r²SCAN run on AlCu (space group P-6m2), Co substituting for Cu, 1 in 18 finished: density of states within about 0.4 eV of the Fermi level = 0.203 states/eV per atom
PBEsol run on (11-20)-oriented ordered PbS0.5Se0.5 surface (space group P3m1, #156), t_film = 5.0 Å finished: calculated band gap = 1.72 eV [expt.: bulk PbS0.5Se0.5 (alloy, Fm-3m): band gap 0.33 eV (300 K)]
PBEsol run on molybdenum (space group Im-3m, #229), W(Mo) defect, W doping level: 6.25% finished: density of states within about 0.4 eV of the Fermi level = 0.642 states/eV per atom
r²SCAN run on tellurium (space group C2, #5) finished: calculated band gap = 0.38 eV [expt.: Te (P3121): band gap 0.33 eV (298 K)]